fct FePt / r2SCAN / near-Fermi-level density of states (DOS, window half-width ≈ 0.4 eV) 0.740 states/eV per atom / highest spin moment of any atom 3.314 μB; vs experiment: ordered moment = 2.8 μB (for Fe, by neutron diffraction, on a bulk sample)
tetragonal CsLaO7P2 (space group #123) / r²SCAN+rVV10 / near-Fermi-level density of states (DOS, window half-width ≈ 0.4 eV) 0.044 states/eV per atom
Li3Co2NiO6 (space group C2/m) / PBEsol / near-Fermi-level density of states (DOS, window half-width ≈ 0.4 eV) 0.432 states/eV per atom / degree of spin polarisation around E_F 39.01 % / highest spin moment of any atom 0.822 μB
W3O8 (space group Cmmm) / MS2 / near-Fermi-level density of states (DOS, window half-width ≈ 0.4 eV) 0.328 states/eV per atom
trigonal C3HfTa2 (space group #164) / WC+SOC / near-Fermi-level density of states (DOS, window half-width ≈ 0.4 eV) 0.291 states/eV per atom
tetragonal AgAl9CuIr (space group #99) / PBE / near-Fermi-level density of states (DOS, window half-width ≈ 0.4 eV) 0.343 states/eV per atom
orthorhombic MoO5W (space group #42) / PBE / near-Fermi-level density of states (DOS, window half-width ≈ 0.4 eV) 0.397 states/eV per atom
monoclinic Mo2Se7Ta2Te (space group #6) / r²SCAN+rVV10 / near-Fermi-level density of states (DOS, window half-width ≈ 0.4 eV) 0.343 states/eV per atom
monoclinic CoNi4Si10 (space group #12), +3% uniaxial deformation along [010], cell otherwise fixed / PBE / near-Fermi-level density of states (DOS, window half-width ≈ 0.4 eV) 0.256 states/eV per atom / strain energy E_s 8.853 meV per atom / uniaxial stress (+ tensile, − compressive) 6.790 GPa
HfZrSi2Se8 (space group Pmm2), at 7.5 GPa / LAK / near-Fermi-level density of states (DOS, window half-width ≈ 0.4 eV) 0.188 states/eV per atom
Mo9PtNiCu (space group P4mm) / LDA / near-Fermi-level density of states (DOS, window half-width ≈ 0.4 eV) 0.759 states/eV per atom
HfNbSi2O8 (space group I-4m2) / PBE (remark: doubtful) / near-Fermi-level density of states (DOS, window half-width ≈ 0.4 eV) 0.234 states/eV per atom
hexagonal FeGe (space group P6/mmm), spins alternating (0001) planes / PBEsol / near-Fermi-level density of states (DOS, window half-width ≈ 0.4 eV) 0.772 states/eV per atom / highest spin moment of any atom 1.429 μB / total energy with respect to the ferromagnetically initialised solution -12.74 meV per Fe atom; vs experiment: FeGe (P6/mmm): ordered moment = 1.6 μB (single crystal, for Fe, 4.2 K, single-crystal neutron diffraction)
Ga3AlB2N6 (space group P3m1) / LDA / near-Fermi-level density of states (DOS, window half-width ≈ 0.4 eV) 0.062 states/eV per atom
triclinic CoO2Zn (space group #1) / PBE (remark: doubtful) / near-Fermi-level density of states (DOS, window half-width ≈ 0.4 eV) 0.170 states/eV per atom / highest spin moment of any atom 2.234 μB
hexagonal C2NbTa (space group #174) / PBEsol / near-Fermi-level density of states (DOS, window half-width ≈ 0.4 eV) 0.522 states/eV per atom